DFT results

## Ga5PAsSb3 (space group R3m)
PET-OMat-S (machine-learned potential) results
shear modulus (Hill average): 30.79 GPa
Young's modulus (Hill average): 76.80 GPa
elastic constant C11: 95.96 GPa
elastic constant C12: 31.15 GPa
elastic constant C13: 23.61 GPa
elastic constant C33: 106.9 GPa

## TiHfCN (space group Pmm2)
MACE-MPA-0 (machine-learned potential) results
shear modulus (Hill average): 54.00 GPa
Young's modulus (Hill average): 150.3 GPa
Poisson's ratio (Hill average): 0.391
longitudinal speed of sound in a polycrystal: 5.759 km/s
transverse speed of sound in a polycrystal: 2.433 km/s
elastic Debye temperature: 363.0 K
experiment: TiHfCN (alloy, Fm-3m): Poisson's ratio 0.21 (sound velocity)

## CdZn2Te3 (space group Cmc21)
PET-MAD-S 1.6 (machine-learned potential) results
shear modulus (Hill average): 18.69 GPa
Young's modulus (Hill average): 49.04 GPa
Poisson's ratio (Hill average): 0.312
longitudinal speed of sound in a polycrystal: 3.477 km/s
transverse speed of sound in a polycrystal: 1.817 km/s
elastic Debye temperature: 193.5 K

## NbW3Ru2C3 (space group P3m1)
PET-MAD-S 1.6 (machine-learned potential) results
shear modulus (Hill average): 80.34 GPa
Young's modulus (Hill average): 219.1 GPa
elastic constant C11: 356.8 GPa
elastic constant C12: 230.7 GPa
elastic constant C13: 192.4 GPa
elastic constant C33: 478.3 GPa

## AgZnAlS3 (space group Cm)
PET-OMAD-S (machine-learned potential) results
shear modulus (Hill average): 24.48 GPa
Young's modulus (Hill average): 65.97 GPa
Poisson's ratio (Hill average): 0.347
longitudinal speed of sound in a polycrystal: 5.077 km/s
transverse speed of sound in a polycrystal: 2.456 km/s
elastic Debye temperature: 301.7 K

## SrBiSbSnO6 (space group R3)
MACE-MPA-0 (machine-learned potential) results
remark: doubtful: the cell is unstable against strain in DFT
shear modulus (Hill average): 8.76 GPa
Young's modulus (Hill average): 23.87 GPa
elastic constant C11: 89.60 GPa
elastic constant C12: 59.80 GPa
elastic constant C13: 0.52 GPa
elastic constant C33: 29.27 GPa

## Na2SiSO6 (space group R3)
SevenNet-0 (machine-learned potential) results
shear modulus (Hill average): 58.51 GPa
Young's modulus (Hill average): 149.4 GPa
elastic constant C11: 257.0 GPa
elastic constant C12: 96.11 GPa
elastic constant C13: 32.46 GPa
elastic constant C33: 194.5 GPa

## In2Ga2PSb3 (space group P3m1)
GGA-PBEsol results
shear modulus (Hill average): 25.51 GPa
Young's modulus (Hill average): 65.57 GPa
elastic constant C11: 86.47 GPa
elastic constant C12: 37.14 GPa
elastic constant C13: 25.77 GPa
elastic constant C33: 108.0 GPa

## BeHgS2 (space group I-42d)
PET-MAD-S 1.6+D3(BJ) (machine-learned potential) results
shear modulus (Hill average): 35.27 GPa
Young's modulus (Hill average): 91.97 GPa
energy relative to the P-4m2 structure: -62.43 meV/atom
Poisson's ratio (Hill average): 0.304
longitudinal speed of sound in a polycrystal: 4.560 km/s
transverse speed of sound in a polycrystal: 2.420 km/s

## YZrPt (space group P4/nmm)
PET-OMat-S (machine-learned potential) results
shear modulus (Hill average): 23.60 GPa
Young's modulus (Hill average): 64.76 GPa
elastic constant C11: 109.2 GPa
elastic constant C12: 50.65 GPa
elastic constant C13: 82.53 GPa
elastic constant C33: 151.6 GPa

## V4CN (space group C2/m)
PET-OMat-S (machine-learned potential) results
shear modulus (Hill average): 108.9 GPa
Young's modulus (Hill average): 281.3 GPa
Poisson's ratio (Hill average): 0.292
longitudinal speed of sound in a polycrystal: 7.913 km/s
transverse speed of sound in a polycrystal: 4.290 km/s
elastic Debye temperature: 645.8 K

## Al3P2As (space group Pmn21)
GFN1-xTB (tight binding) results
shear modulus (Hill average): 34.76 GPa
Young's modulus (Hill average): 89.35 GPa
Poisson's ratio (Hill average): 0.285
Vickers hardness (empirical estimate): 5.248 GPa
longitudinal speed of sound in a polycrystal: 6.419 km/s
transverse speed of sound in a polycrystal: 3.517 km/s

## Al5NP3As (space group R3m)
MACE-MPA-0 (machine-learned potential) results
shear modulus (Hill average): 32.65 GPa
Young's modulus (Hill average): 88.05 GPa
elastic constant C11: 131.5 GPa
elastic constant C12: 79.92 GPa
elastic constant C13: 65.51 GPa
elastic constant C33: 193.6 GPa

## Pt2ZnGa2 (space group P-3m1)
PET-OMat-S (machine-learned potential) results
shear modulus (Hill average): 45.10 GPa
Young's modulus (Hill average): 121.3 GPa
elastic constant C11: 181.3 GPa
elastic constant C12: 90.90 GPa
elastic constant C13: 106.2 GPa
elastic constant C33: 210.3 GPa

## LaNiZnGa (space group R3m)
PET-OMat-S (machine-learned potential) results
shear modulus (Hill average): 24.88 GPa
Young's modulus (Hill average): 66.93 GPa
elastic constant C11: 116.3 GPa
elastic constant C12: 68.03 GPa
elastic constant C13: 54.27 GPa
elastic constant C33: 81.27 GPa

## Ca4SnN4 (space group P-1)
GGA-PBEsol results
shear modulus (Hill average): 41.23 GPa
Young's modulus (Hill average): 107.3 GPa
Poisson's ratio (Hill average): 0.301
longitudinal speed of sound in a polycrystal: 6.188 km/s
transverse speed of sound in a polycrystal: 3.301 km/s

## TiCuIn (space group P63/mmc)
MACE-MPA-0 (machine-learned potential) results
shear modulus (Hill average): 49.21 GPa
Young's modulus (Hill average): 126.4 GPa
elastic constant C11: 189.3 GPa
elastic constant C12: 82.68 GPa
elastic constant C13: 57.22 GPa
elastic constant C33: 130.7 GPa

## NbPd2 (space group Immm)
PET-OMAD-S (machine-learned potential) results
shear modulus (Hill average): 81.92 GPa
Young's modulus (Hill average): 216.6 GPa
Poisson's ratio (Hill average): 0.322
longitudinal speed of sound in a polycrystal: 5.304 km/s
transverse speed of sound in a polycrystal: 2.718 km/s
elastic Debye temperature: 365.4 K

## CdPt2Si2 (space group C2/m)
PET-OMAD-S (machine-learned potential) results
shear modulus (Hill average): 53.30 GPa
Young's modulus (Hill average): 141.9 GPa
Poisson's ratio (Hill average): 0.331
longitudinal speed of sound in a polycrystal: 4.354 km/s
transverse speed of sound in a polycrystal: 2.189 km/s
elastic Debye temperature: 286.0 K

## GaAl2N3 (space group Imm2)
GGA-PBEsol results
shear modulus (Hill average): 114.8 GPa
Young's modulus (Hill average): 288.4 GPa
Poisson's ratio (Hill average): 0.257
Vickers hardness (empirical estimate): 17.33 GPa
longitudinal speed of sound in a polycrystal: 9.072 km/s

## BaScMg2In2 (space group P-3m1)
PET-OMat-S (machine-learned potential) results
shear modulus (Hill average): 20.58 GPa
Young's modulus (Hill average): 51.08 GPa
elastic constant C11: 76.30 GPa
elastic constant C12: 29.06 GPa
elastic constant C13: 11.16 GPa
elastic constant C33: 51.39 GPa

## SnHfSi2O7 (space group C2)
MACE-MPA-0 (machine-learned potential) results
shear modulus (Hill average): 61.12 GPa
Young's modulus (Hill average): 157.7 GPa
highest zone-centre vibration of the computed cell: 963.5 cm⁻¹
Poisson's ratio (Hill average): 0.290
longitudinal speed of sound in a polycrystal: 6.208 km/s
transverse speed of sound in a polycrystal: 3.377 km/s

## TiGeTe (space group P4/nmm)
MACE-MPA-0 (machine-learned potential) results
shear modulus (Hill average): 71.69 GPa
Young's modulus (Hill average): 167.6 GPa
elastic constant C11: 192.0 GPa
elastic constant C12: 62.88 GPa
elastic constant C13: 40.46 GPa
elastic constant C33: 116.4 GPa

## La2ZnIn3 (space group Cm)
SevenNet-0 (machine-learned potential) results
shear modulus (Hill average): 9.98 GPa
Young's modulus (Hill average): 27.79 GPa
Poisson's ratio (Hill average): 0.393
longitudinal speed of sound in a polycrystal: 2.850 km/s
transverse speed of sound in a polycrystal: 1.197 km/s
elastic Debye temperature: 133.8 K